Crystal & Space group & System & Theory & Result & experiment \\
\hline
KCuZrF7 & Cmcm & - & DFT (r2SCAN) & volume 13.3 Å³/atom & volume = 13.39 Å³/atom (diffraction) \\
potassium azide (KN$_3$) & C2/m & - & DFT (r2SCAN) & electronic permittivity 2.42; lowest optical vibration at Γ 120 cm⁻¹; highest vibration at Γ, with the longitudinal shift 2231 cm⁻¹ & KN3 (I4/mcm): electronic permittivity = 2.3 \\
Zr$_2$NbTl & Fm-3m & - & DFT (PBE) & volume 21.5 Å³/atom & - \\
LiCrSi$_2$O$_6$ & C2/c & - & DFT (r2SCAN) & magnetic moment 0.00 μB/atom & - \\
Fe$_2$NiPt & I-4m2 & - & DFT (r2SCAN) & anisotropy field in r2SCAN 1.6 T; magnetic hardness κ in r2SCAN 0.68; bound on the energy product in r2SCAN 556 kJ/m³; magnetisation μ0M in r2SCAN 1.67 T & - \\
NiInCl$_3$ & I4/mcm & transition: Néel & r2SCAN+U+rVV10 fit to orders, Monte Carlo & Néel temperature by the fit to orders 365 K & - \\
spinel zinc rhodium oxide & - & - & r2SCAN+rVV10 & density 7.26 g/cm³; energy above competing phases -29 meV/atom; cohesive energy 4.71 eV/atom & - \\
Ba$_2$PbTiO$_6$ & Fm-3m & - & HSE06 with spin-orbit coupling & calculated band gap 3.10 eV & - \\